Calculated properties

[r²SCANh] zinc-blende InSb [F-43m]: calculated Eg (direct) = 0.47 eV; vs lab value: band gap 0.17 eV (zincblende, 300 K)
[optB88-vdW] WB₄ [P6₃/mmc]: bulk modulus B = 289 GPa; vs lab value: WB4 (hexagonal hP10, P63/mmc): bulk modulus 262.5 GPa (single crystal, 295 K, single-crystal X-ray diffraction under pressure to 54 GPa)
[SCAN] lacunar spinel Nb₄GaS₈: net magnetic moment μ = 0.0 μ_B/atom
[PBE] alpha-Gd (remark: in its own antiferromagnetic order): net magnetic moment μ = 0.0 μ_B/atom; vs lab value: saturation moment per atom 7.63 μB (hcp)
[r²SCAN+D3] CuB₂O₄ [I4̄2d]: cell length a = 11.459 Å, c-axis lattice parameter = 5.610 Å; vs lab value: a = 11.497, c = 5.629 Å (single crystal, 298 K, single-crystal X-ray diffraction)
[r²SCANh] pyrite-type RuSe₂: calculated bandgap = 1.2 eV; vs lab value: optical gap 1.0 eV (300 K, direct)
[RPBE] scheelite-type MoCaO₄: cell volume per atom = 14 Å3/atom; vs lab value: volume 12.98 Å³/atom (diffraction)
[optB88-vdW] pyrite-type RhSe₂: cell volume per atom = 19 Å3/atom; vs lab value: volume 17.84 Å³/atom (diffraction)
[HSEsol] mixed-valence perovskite AuCsI₃: calculated Eg (direct) = 1.08 eV; vs lab value: band gap 1.31 eV
[revTPSS] Ti₆Na₂O₁₃ [C2/m]: calculated Eg (direct) = 3.18 eV; vs lab value: band gap 3.5 eV (powder)
[LDA] antifluorite Li2Se [Fm-3m]: E_form = -1.3 eV atom⁻¹; vs lab value: formation enthalpy -417 kJ/mol (CaF2 structure (C1), 298 K)
[PBEsol] cotunnite (PbCl2) [Pnma]: calculated bandgap = 3.7 eV; vs lab value: band gap 4.86 eV (orthorhombic, 5 K, from n=1 and n=2 excitons, assumed hydrogenic, exciton series)
[revPBE+D3] L12 Ni₃Fe [Pm3̄m]: cell volume per atom = 11 Å3/atom; vs lab value: volume 11.14 Å³/atom (diffraction)
[r²SCAN-L] YbCl₂ [Pbca]: E_form = -2.5 eV atom⁻¹; vs lab value: formation enthalpy -799.1 kJ/mol (orthorhombic, 298 K)
[G0W0 from r²SCAN] pyrite-type OsS₂ [Pa3̄], using the r²SCAN-relaxed structure: calculated bandgap = 0.5 eV; vs lab value: optical gap 2.0 eV (pyrite, polycrystal)
[LAK] Ti₂Na₂Sb₂O [I4/mmm] (remark: in its own antiferromagnetic order): net magnetic moment μ = 0.0 μ_B/atom
[r2SCAN] CsCl-type InPd: cohesive energy (Ec) = 3.82 eV atom⁻¹
[revPBE+D3] Pt₃Ta [P2₁/m]: cell length a = 4.856 Å, cell parameter along the b axis = 5.521 Å, c-axis lattice parameter = 9.248 Å, β angle = 100.64 deg
[revPBE] rhombohedral B₄C: bulk modulus B = 220 GPa; vs lab value: bulk modulus 241 GPa (polycrystal, 295 K, ultrasonic pulse-echo overlap)
[mTASK] MgSrF₄ [P2₁], using the r²SCAN-relaxed structure: calculated Eg (direct) = 11.72 eV
[RPBE] SbF₃ [Ama2]: cell volume per atom = 23 Å3/atom; vs lab value: volume 16.76 Å³/atom (diffraction)
[r²SCAN+D4] barite-type PbSO₄: calculated Eg (direct) = 4.99 eV
[r²SCANh] CdYb₂S₄ thiospinel: cell length a = 11.098 Å; vs lab value: a = 11.04 Å (spinel)
[r²SCAN+D4] chalcocyanite (CuSO₄) (remark: in its own antiferromagnetic order): net magnetic moment μ = 0.0 μ_B/atom
[r²SCANh] SbSBr [Pnma]: calculated Eg (direct) = 2.65 eV; vs lab value: band gap 2.22 eV
[OFR2] hcp Ho (remark: 4f moments left out): net magnetic moment μ = 0.0 μ_B/atom; vs lab value: saturation moment per atom 10.34 μB (extrapolated to 0 K)
[BLYP] BiTaO4 [Pnna]: cell volume per atom = 15 Å3/atom; vs lab value: volume 13.72 Å³/atom (diffraction)
[BEEF-vdW] InGdBa₂Se₅ [Cmc2₁]: calculated Eg (direct) = 1.13 eV; vs lab value: band gap 2.24 eV (diffuse reflectance)
[RPBE] Li2PbGeS4 [I-42m]: cell volume per atom = 22 Å3/atom
[r²SCAN+rVV10] Sc₂CdS₄ thiospinel: cohesive energy (Ec) = 4.98 eV atom⁻¹
[rVV10] Au₂Tm [I4/mmm]: cell volume per atom = 21 Å3/atom; vs lab value: volume 19.69 Å³/atom (diffraction)
[LDA] ZrRb₂F₆ [P3̄m1] (remark: without LO-TO splitting): highest Γ-point phonon frequency = 589 cm^-1